Crystal	Space group	System	observed	Method	Remark	Result
GdNi4In	F-43m	-	saturation moment per atom 1.15 μB (powder, 2 K, SQUID magnetometry)	PBEsol+SOC	-	net magnetic moment μ 1.15 Bohr magnetons per atom
Ir2CoNiAl4	P4mm, #99	-	-	PET-OMat-S (machine-learned potential)	-	bulk modulus B0 194 GPa
tungsten trioxide	Pbcn, #60	external pressure of 12 GPa	-	DFT-PBEsol	doubtful: the result may have an error that comes from the set-up or the analysis	directionally averaged hole effective mass (harmonic mean) 2.252 mₑ
Ni5Si	Cmmm, #65	-	-	DFT-PBEsol	-	unit-cell parameter a 3.502 Å; cell length b 10.23 Å; lattice parameter c 3.481 Å; mass per unit volume 8.561 g/cm3; mean nearest-neighbour distance 2.423 Å; minimum first-shell distance around Si 2.426 Å